formula, space group, system, method, remark, result, expt.
β-Si₃N₄, -, "S_{N} (site 2 of 2), 1 in 16", PBE, -, lattice constant a 7.780 angstrom; lattice parameter c 2.978 angstrom; ⟨d⟩ from the doped site to its 3 NNs 2.146 angstrom; atomic volume change ΔΩ/Ω_0 4.989 %, -
Co2C, Pnnm, "(001) surface, 4.2 Å film", RPBE, -, density of states N(E) averaged over approximately E_F ± 0.2 eV 1.692 states/eV per atom, -
1T-HfSe₂, No. 164, "2D slab, 1 layer", PBE+D3(BJ), -, IP 5.5 eV, -
SbNbS4, P-6m2, "W substituting for Nb, 8.33% W", PBE+D3(BJ), -, density of states N(E) averaged over approximately E_F ± 0.4 eV 0.514 states/eV per atom, -
YSn₃(111), No. 221, 10.6 Å film, r2SCAN+rVV10, -, E_vac − E_F 3.9 eV, -
Ga₃Al₅N₈, No. 156, "Pb_{Ga} (site 2 of 3), 16.7% Pb", PBEsol, "doubtful: the moment doesn't fit the electron count, so bands are partly filled on this k-mesh", total spin magnetic moment of the cell 0.618 Bohr magnetons; largest on-site spin moment 0.181 Bohr magnetons, -
CuPt-ordered GaInSb2, R3m, -, HSE06, -, computed energy gap 0.4 eV, "Ga0.5In0.5Sb (alloy, F-43m): band gap = 0.43 eV"
LaNiBP(100), No. 129, 8.1 Å film, PBEsol, -, E_vac − E_F 3.6 eV, -
ilmenite-type ZnTiO3, R-3, "(0001) surface, 4.6 Å film", MACE-MPA-0 (machine-learned potential), doubtful, surface energy σ 0.7 J/m², -
HfTaCN, No. 1, "Zr_{Hf} (site 2 of 3), 1 in 6", PBE, -, density of states N(E) averaged over approximately E_F ± 0.4 eV 0.252 states/eV per atom, -
C15 HfZn₂, -, "Cu_{Zn}, 25% Cu", SCAN, -, density of states N(E) averaged over approximately E_F ± 0.4 eV 0.938 states/eV per atom, -
In₂AsSb(112̄0), No. 156, 4.4 Å film, LDA, -, computed minimum direct band gap 1.586 eV, "InAs0.50Sb0.50 (alloy, zinc blende, F-43m): band gap = 0.11 eV (film, 5 K, magneto-infrared transmission)"
hexagonal La2O3, P-3m1, "(0001) surface, 12.1 Å film", PBEsol+D3(BJ)+SOC, -, electron affinity χ 1.6 eV, La2O3 (P-3m1): electron affinity = 1.9 eV
Ga4PAs3, Cm, "(010) surface, 8.0 Å film", PBE, -, IP 5.1 eV, -
zincblende SiGe, No. 216, "Ga_{Si}, 12.5% Ga", LAK, -, computed widest gap in the density of states around E_F 0.908 eV; computed HOMO-LUMO energy gap ΔE_HL 0.000 eV, "Si0.5Ge0.5 (alloy, amorphous): optical gap = 1.45 eV (film, hydrogenated a-Si,Ge:H, about 50 at.% Ge, glow discharge, Tauc plot)"
InGaSSe, No. 187, "neutral In_{Ga}, 32-atom cell, from the pure elements", SevenNet-l3i5+D3(BJ) (machine-learned potential), -, ΔE_f 0.3 eV, -
rutile TiO₂, No. 136, -, AM05, -, computed widest gap in the density of states around E_F 1.776 eV; computed HOMO-LUMO energy gap ΔE_HL 1.776 eV, "band gap = 3.02 eV (rutile, direct)"
Ge₅Si₄C₃, No. 8, -, MACE-MPA-0 (machine-learned potential), -, Voigt–Reuss–Hill shear modulus 42.94 GPa; VRH Young's modulus 113.0 GPa, -
SrCuP, P63/mmc, -, optB88-vdW, -, density of states N(E) averaged over approximately E_F ± 0.4 eV 0.116 states/eV per atom, -
PtPdSi₂(100), No. 31, 3.6 Å film, PBE, -, E_vac − E_F 4.9 eV, -
CrFeSeTe(112̄0), No. 156, 5.8 Å film, PBEsol, -, magnetization M 0.7 Bohr magnetons per atom, -
HfZrO₄, No. 11, -, PBE0@PBE, -, computed energy gap 7.0 eV, -
W(110), No. 229, 11.2 Å film, vdW-DF-cx, -, E_vac − E_F 4.9 eV, "work function = 5.25 eV (bcc, (110) face, thermionic emission)"
Y₂Bi₂Se₃Te₃, No. 8, "2D slab, 1 layer", PBE+D3(BJ), -, CBM effective mass 0.17 m₀, -